DFT results

Task: estimate the rVV10 result for C10H10O2S2 (C2/c) (+1.5% isotropic strain within the (010) plane).
Answer: V/N 10 Å³ per atom
Experimentally, unstrained C10H10O2S2 (C2/c) has a volume of 10.54 Å³/atom (153 K, diffraction).

Task: estimate the rev-vdW-DF2 result for tetradymite (Bi2STe2) (R-3m) ([1-100], [0001] shear strain component = +2.25%).
Answer: calculated minimum direct band gap 0.168 eV
When unstrained Bi2STe2 (R-3m) is measured, the band gap is 0.22 eV (polycrystal, from the Seebeck coefficient against temperature).